Calculations on CuCo2O2S2 (#74) with DFT-PBEsol yield a lattice parameter a of 5.868 Å, a lattice constant b of 6.503 Å, a lattice parameter c of 8.450 Å, a ρ of 5.717 g/cm3, an avg. NN distance rNN of 2.020 Å and a shortest bond length from Cu to its first coordination sphere of 2.076 Å.

Calculations on BaCaNb2O6 (#123) with DFT-PBEsol yield a formation enthalpy of -2.9 eV/atom.

With DFT-PBEsol, we obtain for CoNiSi4 (R-3m) (-0.5% uniaxial strain along [1-100]) an electronic DOS in a window of about ±0.4 eV centered on the Fermi energy of 0.200 states/eV per atom, a total energy per atom referenced to zero strain of 0.244 meV per atom and a longitudinal stress in uniaxial tension (+) or compression (−) of -1.159 GPa.

Calculations on WMoN2 (P3m1) (-1% biaxial strain in the (10-10) plane) with PET-OMAD-S (machine-learned potential) yield a volume per atom of 10 Å³ per atom.

With LDA (VWN), we obtain for LuYAl2O6 (#123) a calculated band gap of 2.9 eV.

Calculations on HfSn3O8 (#111) (under 4 GPa) with SCAN yield a calculated band gap of 2.6 eV.

Calculations on a two-dimensional crystal of ZrSnS4 (uniaxially strained in-plane by +3%, normal to a shortest lattice vector) with DFT-PBEsol yield a CBM depth below vacuum of 6.3 eV.

Calculations on Hg2SnSe4 (#82) ((001)-plane biaxial strain: -3%) with DFT (LDA) yield a lattice parameter a of 5.556 Å, a lattice parameter c of 11.82 Å, a ρ of 7.604 g/cm3, an avg. NN distance rNN of 2.572 Å, a shortest bond length from Se to its first coordination sphere of 2.546 Å and a largest Se–ligand distance in the first coordination shell of 2.641 Å. Measurements on unstrained Hg2SnSe4 (thiogallate (defect chalcopyrite), I-4) find a = 5.779 Å and a density of 7.03 g/cm³ (directly measured density).

With PET-MAD-S 1.6 (machine-learned potential), we obtain for Sc2GaN3 (#164) (+2.4% biaxial strain parallel to (0001), zero out-of-plane strain) a total energy per atom referenced to zero strain of 20.41 meV per atom and a mean biaxial stress (tension positive) of 12.09 GPa.

With DFT-PBE, we obtain for ordered Sn0.5Si0.5O2 (#4) (+4.5% [010] uniaxial strain) a volume per atom of 17 Å³ per atom.

With DFT (r2SCAN), we obtain for Ti3VB4 (Pm) (+1% biaxial strain in the (001) plane) an electronic DOS in a window of about ±0.2 eV centered on the Fermi energy of 0.469 states/eV per atom.

Calculations on a two-dimensional crystal of AlS with DFT-PBEsol yield an ionization energy of 5.4 eV.

With DFT (r2SCAN), we obtain for GeSi15 (Amm2) (+0.5% biaxial strain in the (010) plane) a volume per atom of 20 Å³ per atom.

With PBE+U, we obtain for Heusler TmAu2In (#225) a volume per atom of 22 Å³ per atom. In the lab, TmAu2In (Fm-3m) shows a volume of 20.14 Å³/atom (diffraction).

Calculations on InAl2AsSb2 (#156) with PET-OMAD-S (machine-learned potential) yield a C44 of 23.27 GPa, a Voigt-Reuss-Hill Poisson ratio ν_VRH of 0.285, a Vickers hardness (empirical model) of 3.795 GPa, a longitudinal sound velocity vl (polycrystalline) of 4.216 km s⁻¹, an isotropic aggregate VS of 2.312 km s⁻¹ and a Debye temperature (elastic) of 250.7 K.

With DFT-PBE, we obtain for Mo2C (P-31m) a formation enthalpy of -0.2 eV/atom. In the lab, Mo2C (phase not stated) shows a formation enthalpy of -10.9 kcal/mol (298 K).

Calculations on ordered Ga1.5Al0.5O3 (#8) ((001)-plane biaxial strain: -0.8%) with DFT-PBEsol yield a calculated minimum direct band gap of 2.934 eV. When Ga1.5Al0.5O3 (alloy, monoclinic beta, C2/m) is measured, the band gap is 5.15 eV (film, XPS energy loss onset).

With r²SCAN+rVV10, we obtain for ZrPdS4 (#10) ((100)-plane biaxial strain: -1.2%) a volume per atom of 20 Å³ per atom.

With PBE0, we obtain for PbGeF8 (#12) (using the SnGeF8 cell parameters) a calculated minimum direct band gap of 5.140 eV.

Calculations on SnSi2Ge3 (#119) with DFT-PBE yield a lattice parameter a of 4.088 Å, a lattice parameter c of 17.48 Å, a ρ of 4.466 g/cm3 and an avg. NN distance rNN of 2.481 Å.

Calculations on PbBr2 (#64) ((001)-plane biaxial strain: +0.5%) with DFT (LDA) yield a total energy per atom referenced to zero strain of 0.167 meV per atom and a mean biaxial stress (tension positive) of 0.155 GPa.

With DFT (r2SCAN), we obtain for CuBr2 (C2/m) (at 3 GPa) an electronic DOS in a window of about ±0.2 eV centered on the Fermi energy of 0.843 states/eV per atom and an average electron speed at the Fermi level of 2.978 10⁵ m/s.

With PET-MAD-S 1.6 (machine-learned potential), we obtain for Be2ZnH6 (C222) a formation enthalpy of 0.0 eV/atom.

With DFT-PBE, we obtain for ScGaO3 (#62) a largest Ga–ligand distance in the first coordination shell of 2.068 Å.